MnCuAl2 (I4/mmm, #139) | DFT-r2SCAN | atomic volume: 13.4 Å3/atom
Dy2Ir2Sn (C2/c, #15) | DFT-r2SCAN | atomic volume: 21.3 Å3/atom
HfRe2 (P63/mmc) | DFT-r2SCAN | atomic volume: 17.1 Å3/atom
CsDyHgTe3 (Cmcm, #63) | HSE06+D3 | atomic volume: 34.4 Å3/atom
Li2GaBO4 (I-4, #82) | DFT-r2SCAN | atomic volume: 8.9 Å3/atom
LiPb11Sn4Te16 (Cm, #8), non-spin-polarized | HSEsol | atomic volume: 32.2 Å3/atom
ZrTa2AlC2 (P63/mmc, #194) | DFT-r2SCAN | atomic volume: 13.9 Å3/atom
Ti2NbZn (Fm-3m, #225) | DFT-r2SCAN | atomic volume: 16.3 Å3/atom
hafnium monoboride (Cmcm, #63) | r²SCAN+rVV10 | atomic volume: 12.8 Å3/atom
Hg2BeTe3 (Imm2) | r²SCAN+rVV10 | atomic volume: 30.0 Å3/atom
SnSeS2 (P21/m) | r²SCAN+rVV10 | atomic volume: 26.1 Å3/atom
Sr12Al14O33 (I-4) | DFT-r2SCAN | atomic volume: 15.8 Å3/atom
schmitterite (UTeO5) (Pbcm) | HSE06+D3 | atomic volume: 14.9 Å3/atom [measured: volume = 15.30 Å³/atom (diffraction)]
RbTiWO5F (Ima2, #46) | DFT-r2SCAN | atomic volume: 15.1 Å3/atom
Sr12Co6GeSi11O42 (P1, #1) | r²SCAN+U | atomic volume: 14.0 Å3/atom
ScHf3N4 (C2/m, #12) | DFT-r2SCAN | atomic volume: 11.5 Å3/atom
KFeTi3O8 (Cm, #8) | r²SCAN+U | atomic volume: 11.8 Å3/atom
LaOS (Cmce, #64) | r²SCAN+rVV10 | atomic volume: 19.3 Å3/atom [measured: volume = 19.43 Å³/atom (diffraction)]
GdMnO4 (I41/amd) | DFT-r2SCAN | atomic volume: 13.5 Å3/atom
Tm2InTe (P4/mmm, #123) | r²SCAN+rVV10 | atomic volume: 25.8 Å3/atom
Y2Sc2Tl2O (I4/mmm, #139) | r²SCAN+rVV10 | atomic volume: 22.0 Å3/atom
zirconium monogermanide (P213, #198) | DFT-r2SCAN | atomic volume: 19.6 Å3/atom
Er3AlN (Pm-3m, #221) | DFT-r2SCAN | atomic volume: 20.6 Å3/atom
ordered Ba0.25Sr0.75Ga2Se4O12 (P1, #1) | DFT-HSE06 | atomic volume: 14.1 Å3/atom
Ca2ZrO4 (Pbam) | DFT-HSE06 | atomic volume: 13.2 Å3/atom
Zr3AlC2 MAX phase | r²SCAN+rVV10 | atomic volume: 15.9 Å3/atom
Cd3BeS4 (I-42m, #121) | HSE06+D3 | atomic volume: 21.2 Å3/atom
La4AgTe3 (P2/c, #13) | r²SCAN+rVV10 | atomic volume: 33.1 Å3/atom
spinel mercury chromium selenide | DFT-r2SCAN | atomic volume: 22.7 Å3/atom
magnesium metaborate (Pbcn, #60) | DFT-HSE06 | atomic volume: 9.9 Å3/atom
Ca2Nb3O8 (C2/m) | DFT-r2SCAN | atomic volume: 13.3 Å3/atom
Ac2InTe (P4/mmm, #123), non-spin-polarized | DFT-r2SCAN | atomic volume: 39.1 Å3/atom